Computed values

Li7Mn5O12 (P2/m), -1% biaxial strain in the (100) plane; OFR2; density of states within about 0.4 eV of the Fermi energy: 0.226 states/eV per atom; spin polarization around the Fermi energy: -99.34 %; largest local magnetic moment (spin contribution): 2.312 μB
Ru2Co11NiZn2 (I4/mmm); r²SCAN; density of states within about 0.4 eV of the Fermi energy: 0.854 states/eV per atom; spin polarization around the Fermi energy: -49.46 %; largest local magnetic moment (spin contribution): 1.899 μB
LiNi2 (Imma); HSE12s; density of states within about 0.4 eV of the Fermi energy: 0.274 states/eV per atom; spin polarization around the Fermi energy: -9.54 %; largest local magnetic moment (spin contribution): 1.009 μB
MoCo2Pt (I4/mmm); LDA; density of states within about 0.4 eV of the Fermi energy: 1.240 states/eV per atom; largest local magnetic moment (spin contribution): 0.608 μB
FePt3Pd12 (P4/mmm); EV93; density of states within about 0.4 eV of the Fermi energy: 1.350 states/eV per atom; spin polarization around the Fermi energy: -13.30 %; largest local magnetic moment (spin contribution): 3.335 μB
SrCaPt6In4 (P6/mmm); GGA-PBEsol (remark: doubtful); density of states within about 0.4 eV of the Fermi energy: 0.280 states/eV per atom
ordered Mg0.5Cd0.5Zn2Rh4Si (I4/mmm); mTASK; density of states within about 0.4 eV of the Fermi energy: 0.286 states/eV per atom
InGeSb (Cm); HSE; density of states within about 0.4 eV of the Fermi energy: 0.354 states/eV per atom
Hf3Pd4Si4 (Immm), on the lattice of Hf3Ni4Si4; GGA-PBEsol; density of states within about 0.4 eV of the Fermi energy: 0.266 states/eV per atom
MgZrPd2 (I4mm); r²SCAN; density of states within about 0.4 eV of the Fermi energy: 0.609 states/eV per atom; relative energy vs. P4/mmm ordering: -1.555 meV per atom
Ru7Si2O12 (C2/c); LAK; density of states within about 0.4 eV of the Fermi energy: 0.398 states/eV per atom
ordered TiTa0.5Nb0.5Co2Al2 (Cm), +3% biaxial strain in the (001) plane, other dimensions held; mBEEF; density of states within about 0.4 eV of the Fermi energy: 0.731 states/eV per atom
ordered Zr0.25Ti0.75Se3 (Cm), -1% uniaxial strain along [100]; rev-vdW-DF2; density of states within about 0.4 eV of the Fermi energy: 0.241 states/eV per atom; strain energy per atom: 0.816 meV per atom; applied uniaxial stress (σ > 0 for tension): -1.160 GPa
UAu2 (Cmmm), +3% biaxial strain in the (001) plane, other dimensions held; r²SCAN; density of states within about 0.4 eV of the Fermi energy: 0.911 states/eV per atom; largest local magnetic moment (spin contribution): 2.745 μB; strain energy per atom: 33.88 meV per atom; mean in-plane stress σ_∥ (positive = tensile): 8.062 GPa [experiment: unstrained UAu2 (P6/mmm): ordered moment 1 μB (for U, 2 K, magnetometry and neutron diffraction)]
ordered CrSb0.25P1.75 (P1), at 5 GPa; r²SCAN; density of states within about 0.4 eV of the Fermi energy: 0.379 states/eV per atom
Ge3Bi2Se6 (R3m), at 2 GPa; OFR2; density of states within about 0.4 eV of the Fermi energy: 0.201 states/eV per atom
TaNb2Co2Al7 (Cm), +1.5% uniaxial strain along [010], other dimensions held; LDA; density of states within about 0.4 eV of the Fermi energy: 0.682 states/eV per atom
In4Sb3PS4 (Cm), on the lattice of In4As3PS4; GGA-PBEsol; density of states within about 0.4 eV of the Fermi energy: 0.236 states/eV per atom
Nb2PtAl3 (P63/mmc); rev-vdW-DF2; density of states within about 0.4 eV of the Fermi energy: 0.429 states/eV per atom
Co3Ni3Cu2 (Pmn21); r²SCAN; density of states within about 0.4 eV of the Fermi energy: 0.861 states/eV per atom; spin polarization around the Fermi energy: -66.72 %; largest local magnetic moment (spin contribution): 1.909 μB
CrCu2 (I4/mmm), on the lattice of CrAu2; BLYP; density of states within about 0.4 eV of the Fermi energy: 0.531 states/eV per atom; largest local magnetic moment (spin contribution): 3.808 μB
Mn2Zn5Ga (Pbam); r2SCAN+rVV10; density of states within about 0.4 eV of the Fermi energy: 0.371 states/eV per atom; spin polarization around the Fermi energy: -33.94 %; largest local magnetic moment (spin contribution): 3.442 μB
NbSe (Cmcm); WC; density of states within about 0.4 eV of the Fermi energy: 0.718 states/eV per atom
Ir2PtMn (Pmmm); r²SCAN; density of states within about 0.4 eV of the Fermi energy: 0.917 states/eV per atom; largest local magnetic moment (spin contribution): 3.612 μB
Ti6C5S (C2/m); mBEEF; density of states within about 0.4 eV of the Fermi energy: 0.285 states/eV per atom
Sn2Sb3O10 (C2/m); r²SCAN; density of states within about 0.4 eV of the Fermi energy: 0.186 states/eV per atom
Ti2Ta2Se7Te (Pm), -3% biaxial strain in the (001) plane, other dimensions held; r2SCAN+D3(BJ); density of states within about 0.4 eV of the Fermi energy: 0.414 states/eV per atom; strain energy per atom: 22.25 meV per atom; mean in-plane stress σ_∥ (positive = tensile): -5.341 GPa
SrCa2Cr3Ni3P6 (F222); r²SCAN; density of states within about 0.4 eV of the Fermi energy: 0.599 states/eV per atom
Mg4Ag2Au4InHg (P2/m); LDA; density of states within about 0.4 eV of the Fermi energy: 0.250 states/eV per atom
NaSr3Ta2O9 (P-3m1); GGA-PBEsol; density of states within about 0.4 eV of the Fermi energy: 0.573 states/eV per atom
NbSe2 (P63/mmc); LDA; density of states within about 0.4 eV of the Fermi energy: 0.630 states/eV per atom
Ag12Sn3Au (Fmm2); HSE (remark: doubtful: the average over energy may be far from the value at the Fermi level itself, and can even change the other way); density of states within about 0.4 eV of the Fermi energy: 0.253 states/eV per atom